Compound; Space group; System; Theory; Remark; Result; experiment
monoclinic Ga2PAs; Pm, No. 6; -; LDA; -; hole effective mass (harmonic mean over directions) 0.149 m_e; -
ScAlIn2O6; R3; -; PBEsol; doubtful; hole effective mass (harmonic mean over directions) 2.434 m_e; -
tetragonal AlGaO3; I4/mcm, No. 140; -; SCAN; -; hole effective mass (harmonic mean over directions) 1.459 m_e; -
GeSnSe4; -; sheet, +3.2% biaxial strain in its plane; PBE; -; "hole effective mass (harmonic mean over directions) 0.441 m_e; elastic strain energy 19.23 meV/atom; mean in-plane 2D stress (positive = tensile) 2.221 N/m"; -
trigonal GeSi3; P3m1, No. 156; under biaxial strain of +1.2% in the (0001) plane; PBEsol; doubtful: the gap is so narrow that the bands may be inverted; hole effective mass (harmonic mean over directions) 0.191 m_e; -
rhombohedral Bi2S3; R-3m, No. 166; -; PBE+D3(BJ); -; "hole effective mass (harmonic mean over directions) 0.339 m_e; Voigt–Reuss–Hill shear modulus 24.20 GPa; Hill-averaged Young's modulus 59.95 GPa; c11 95.48 GPa; c12 27.08 GPa"; Bi2S3 (Pnma): Young's modulus 41.5 GPa
cubic Al4ZnCdO8; F-43m, No. 216; -; PBE; doubtful; hole effective mass (harmonic mean over directions) 0.899 m_e; -
rhombohedral Mn3TiO6; R3, No. 146; -; PBE; doubtful; hole effective mass (harmonic mean over directions) 1.452 m_e; -